DFT results

Ca2MgAg4Zn3 (#115) | HSE06 | lowest optical-branch frequency at the BZ center (negative for an imaginary mode) 46.44 cm^-1
TaPtSe4 (#10) | r2SCAN+D3(BJ) | heat of formation -0.56 eV/atom
ZrHfGa4 (#191) | PET-OMat-S (machine-learned potential) | C44 57.50 GPa | Poisson's ratio (Hill) 0.328 | polycrystalline P-wave velocity 4.334 km/s | polycrystalline shear wave velocity 2.191 km/s | Debye characteristic temperature from elastic data 279.9 K
zhangpeishanite (BaFCl) | PBEsol (remark: without LO-TO splitting) | highest Γ-point phonon frequency 284 cm^-1
C28H24N2O4S4 (#2) | r2SCAN+D3(BJ) | average volume per atom 10.1 A^3/atom; vs observed: volume = 10.78 Å³/atom (296 K, diffraction)
CsKInBi (#160) | r2SCAN (remark: without LO-TO splitting) | highest Γ-point phonon frequency 147 cm^-1
K2NiCl5 (#107), lattice parameters set to Rb2NiCl5 values | HISS | highest spin moment of any atom 1.028 μB
PbGe3S2Te2 (R-3m) | SCAN+rVV10 | calculated direct gap E_g,dir 0.451 eV